HSE06 hybrid DFT predicts that Cl2CuRb (C2/c) has a theoretical band gap Eg of 3.81 eV.
r2SCAN+U+rVV10 gives HO2V (Cmc21) a theoretical band gap Eg of 1.54 eV.
DFT (PBE) predicts that As2CrMn (Pmc21) has a theoretical band gap Eg of 0.00 eV.
HSE06 hybrid DFT gives BeF2 (I4/mcm) a theoretical band gap Eg of 10.89 eV.
DD-RSH-CAM with spin-orbit coupling gives B2 BrK a theoretical band gap Eg of 7.15 eV. In experiments on BrK (Fm-3m), the band gap is 7.3 eV (threshold of recombination-luminescence excitation).
r2SCAN meta-GGA gives FePtSb (F-43m) a theoretical band gap Eg of 0.27 eV.
HSE06 hybrid DFT predicts that Ho2S3 (R-3c) (remark: 4f levels left out) has a theoretical band gap Eg of 3.38 eV. In the lab, Ho2S3 (monoclinic, P21/m) shows a band gap of 2.58 eV.
r2SCAN meta-GGA gives H4K2Mg (I4/mmm) a theoretical band gap Eg of 4.04 eV.